Ba2MgSr [#123] by DFT (PBEsol) -> mean atomic volume 47.8 A^3/atom
NbW2 [#63] by DFT (PBEsol) -> mean atomic volume 16.2 A^3/atom
Sr5SeS3Te [Cm] by DFT (PBEsol) -> mean atomic volume 29.1 A^3/atom
AlIn2N3 [#164], -0.8% equibiaxial strain in (0001) by DFT (PBEsol) -> mean atomic volume 11.0 A^3/atom
NTi2Zn [#194], +1% equibiaxial strain in (0001) by TM -> mean atomic volume 13.1 A^3/atom
Ag3AuSe2 [#155], +2% [11-20] uniaxial strain by DFT (r2SCAN) -> mean atomic volume 22.4 A^3/atom; vs experimental value: unstrained Ag3AuSe2 (I4132): volume = 20.52 Å³/atom (diffraction)
Cr2MoFe [Fm-3m] by r²SCAN-L (remark: not the ground state) -> mean atomic volume 12.5 A^3/atom
F6HgSn [#148] by AM05 -> mean atomic volume 14.5 A^3/atom
Al4AsNP2 [#25] by vdW-DF2 -> mean atomic volume 19.6 A^3/atom
Hf2N4RuTi [#10] by DFT (PBEsol) -> mean atomic volume 10.5 A^3/atom
OSiZr3 [#63] by DFT (r2SCAN) -> mean atomic volume 16.5 A^3/atom
AuBa2ClO2 [#166], +2% equibiaxial strain in (11-20) by MACE-MPA-0 (machine-learned potential) -> mean atomic volume 27.8 A^3/atom